DFT results

* Gd7O3N5 in #160: DFT-PBE ρ 8.35 g/cm3, E_coh per atom 6.14 eV/atom
* VTl4Cl6 in #229: r²SCAN+U+rVV10 (remark: the magnetic order is undecided) total magnetic moment per atom 0.00 μ_B/atom
* ScCa2CAs in #123: DFT-r2SCAN cell volume per atom 21.1 Å³ per atom
* MoRuCl6 in #5: r²SCAN+U+rVV10 (remark: the magnetic order is undecided) total magnetic moment per atom 0.00 μ_B/atom
* Sr2TlPoO6 in #14: DFT-r2SCAN ρ 7.50 g/cm3, E_coh per atom 4.33 eV/atom, DOS at the Fermi level 0.155 per eV per atom
* Sn3AuPtSb3 in #2: DFT-r2SCAN total magnetic moment per atom 0.00 μ_B/atom
* FeNiLiF6 in #102: r²SCAN+U total magnetic moment per atom 0.33 μ_B/atom
* HZO in #6: DFT-HSE06 theoretical bandgap 5.25 eV
* CoRbO2 in #63: r²SCAN+rVV10 ρ 3.87 g/cm3, E_coh per atom 4.33 eV/atom; vs measured: CoRbO2 (orthorhombic, Pbca): density 4.46 g/cm³ (powder, directly measured, not X-ray density)
* Pd2NiHf6 in #140: DFT-PBE cell volume per atom 19.2 Å³ per atom
* Ru4ReB5 in #38: DFT-r2SCAN cell volume per atom 10.2 Å³ per atom
* cubic perovskite rubidium magnesium fluoride: DFT-r2SCAN cell volume per atom 13.4 Å³ per atom
* NiMn2N2 in I4/mmm: DFT-r2SCAN total magnetic moment per atom 0.00 μ_B/atom
* Bi2Ca3Br6 in #166: vdW-DF-cx cell volume per atom 33.9 Å³ per atom
* Be2ZnN2 in #139: r²SCAN+rVV10 cell volume per atom 10.0 Å³ per atom
* Ga12PdY4 in #229: DFT-r2SCAN ρ 6.83 g/cm3, formation energy with respect to competing phases -2 meV/atom, E_coh per atom 3.86 eV/atom, DOS at the Fermi level 0.19 per eV per atom
* O'3-NaNiO2 in C2/m, start: r²SCAN: spin-polarised G0W0 from r²SCAN (with PBE+U's spin-orbit coupling added) r2SCAN+G0W0 band gap with SOC 1.13 eV, conduction band edge spin splitting (r2SCAN+G0W0 with SOC) 0.00 eV, r2SCAN+G0W0+SOC separation between the conduction band edge and the lowest unoccupied d state 0.00 eV
* Rh6MgSb4 in #187: DFT-r2SCAN E_form -0.36 eV/atom
* Ti6MnTeO16 in #65: r²SCAN+U theoretical bandgap 0.91 eV
* FeCH3PO3·H2O in Pc: r²SCAN+rVV10 total magnetic moment per atom 0.00 μ_B/atom
* SnZr5Sb3 in #193: DFT-r2SCAN cell volume per atom 22.1 Å³ per atom
* ScNi2B2C in I4/mmm: DFT-r2SCAN modulus of elasticity in shear 77 GPa, Young's modulus 207 GPa
* Sn7Co14Zr13Te6 in #146: DFT-r2SCAN cell volume per atom 18.4 Å³ per atom
* NiMnSb2 in #164: r²SCAN+rVV10 cell volume per atom 19.0 Å³ per atom
* MnCs2Se2 in #72: DFT-r2SCAN cell volume per atom 36.8 Å³ per atom; vs measured: volume 36.33 Å³/atom (diffraction)
* Mn3ZnO4 in #156: r²SCAN+U ρ 4.72 g/cm3, formation energy with respect to competing phases 12 meV/atom
* mixed-valence perovskite AuCsI3: DFT-r2SCAN theoretical E_g (direct) 0.80 eV; vs measured: band gap 1.06 eV (powder, optical absorption edge)
* Ca2Rh3Al in P63/mmc, no spin: DFT-r2SCAN ρ 6.49 g/cm3, E_coh per atom 4.64 eV/atom, DOS at the Fermi level 0.51 per eV per atom
* HfBe2Ba2O6 in #21: DD-r²SCANH with spin-orbit coupling theoretical bandgap 6.75 eV
* Sr2Pt13Au4 in C2/m: DFT-r2SCAN total magnetic moment per atom 0.00 μ_B/atom
* chalcopyrite magnesium silicon phosphide in #122: DFT-HSE06 theoretical bandgap 1.97 eV; vs measured: band gap 2.34 eV (chalcopyrite, UV-vis-NIR transmittance)
* MgSr2Sb2 in #72: DFT-PBE E_form -0.91 eV/atom